Computed values

[DFT-HSE06] triclinic AlCdGaSSe₃ [P1, #1], under biaxial strain of +2% in the (001) plane, other dimensions fixed: lowest ω_opt(Γ) (< 0 if imaginary) = 66.05 cm⁻¹
[DFT-HSE06] L10 IrV [P4/mmm, #123]: volume = 13.4 Å³ per atom; vs measured: volume = 14.00 Å³/atom (diffraction)
[rVV10] 1T-NbS₂ [P3̄m1, #164]: mean density of states in a window of roughly ±0.4 eV centred on E_F = 0.558 states/eV per atom, highest Gamma-point phonon wavenumber of the calculated cell = 376.2 cm⁻¹
[DFT (LDA)] cubic AgHfMgZn [F4̄3m, #216] (remark: without LO-TO splitting): highest Γ-point phonon frequency = 255 cm⁻¹